Simulation summary

caesium tetrachloromercurate (Cs2HgCl4) [No. 62]
functional: r2SCANh
formation energy from the elements: -1.69 eV per atom

A15 Mo3Al
functional: DFT-LDA
formation energy from the elements: -0.25 eV per atom

type-II clathrate Na3Si17
functional: SCAN
formation energy from the elements: 0.01 eV per atom

eitelite Na2Mg(CO3)2
functional: revPBE+D3
formation energy from the elements: -1.88 eV per atom

antifluorite Mg2Ge [Fm-3m]
functional: r²SCAN
formation energy from the elements: -0.36 eV per atom
measured: formation enthalpy -120 kJ/mol (most negative of the published measurements)

Pd2Ga [Pnma]
functional: HSE
formation energy from the elements: -0.79 eV per atom
measured: formation enthalpy -193 kJ/mol (give or take 0.021, by high-temperature direct synthesis calorimetry)

rock-salt lanthanum monotelluride [No. 225]
functional: r2SCAN+D4
formation energy from the elements: -1.85 eV per atom
measured: formation enthalpy -279.2 kJ/mol (298 K, Knudsen effusion mass spectrometry)

orthorhombic perovskite strontium metaplumbate
functional: BEEF-vdW
formation energy from the elements: -1.76 eV per atom
measured: formation enthalpy -1.968 eV/atom (powder, 298.15 K, isoperibol solution calorimetry in 6M HCl)

BaAg2SnS4 [No. 23]
functional: HSEsol
formation energy from the elements: -0.90 eV per atom

mullite-type Bi2Ga4O9
functional: r2SCAN+D3
formation energy from the elements: -1.88 eV per atom

cubic Laves phase GdIr2
functional: GGA-PBE
formation energy from the elements: -0.78 eV per atom
measured: formation enthalpy -210 kJ/mol (powder, direct synthesis calorimetry)

Er3Al5O12 [Ia-3d]
functional: GGA-PBEsol
formation energy from the elements: -3.37 eV per atom

barium magnesium tetrafluoride (BaMgF4) [No. 36]
functional: GGA-PBE
formation energy from the elements: -3.70 eV per atom

zinc-blende indium(III) arsenide
functional: PET-MAD (a learned potential that was trained on r2SCAN), at its own relaxed structure and not DFT's
formation energy from the elements: -0.38 eV per atom
measured: formation enthalpy -58.6 kJ/mol (298 K)

α-ferrous orthosilicate
functional: revPBE
formation energy from the elements: -1.53 eV per atom
measured: formation enthalpy -1480 kJ/mol (orthorhombic)

Ni3(BO3)2 [Pnnm]
functional: revPBE
formation energy from the elements: -1.30 eV per atom